Benchmark for CsMn2P2 (I4/mmm)

### Lattice constant a
| source | value | notes |
|---|---|---|
| DFT-PBEsol | 3.751 Å | calculated |
| DFT-PBE | 3.817 Å | calculated |
| measured | 4.098 Å | diffraction |
| measured | 4.074 Å | 10 K, X-ray powder diffraction |
| measured | 4.095 Å | 298 K, X-ray powder diffraction |

### Lattice constant c
| source | value | notes |
|---|---|---|
| DFT-PBEsol | 14.47 Å | calculated |
| DFT-PBE | 14.8 Å | calculated |
| measured | 14.204 Å | 298 K, X-ray powder diffraction |
| measured | 14.12 Å | 10 K, X-ray powder diffraction |
| measured | 14.215 Å | diffraction |

### Volume
| source | value | notes |
|---|---|---|
| MACE-MPA-0 (machine-learned potential) | 21.48 Å³/atom | calculated |
| r²SCAN+rVV10 | 23.65 Å³/atom | calculated |
| DFT-PBEsol | 20.39 Å³/atom | calculated |
| PW91 | 21.53 Å³/atom | calculated |
| PET-OMat-S (machine-learned potential) | 21.7 Å³/atom | calculated |
| DFT (LDA) | 19.84 Å³/atom | calculated |
| DFT (r2SCAN) | 24.35 Å³/atom | calculated |
| SevenNet-0 (machine-learned potential) | 21.77 Å³/atom | calculated |
| DFT-PBE | 21.55 Å³/atom | calculated |
| measured | 23.87 Å³/atom | diffraction |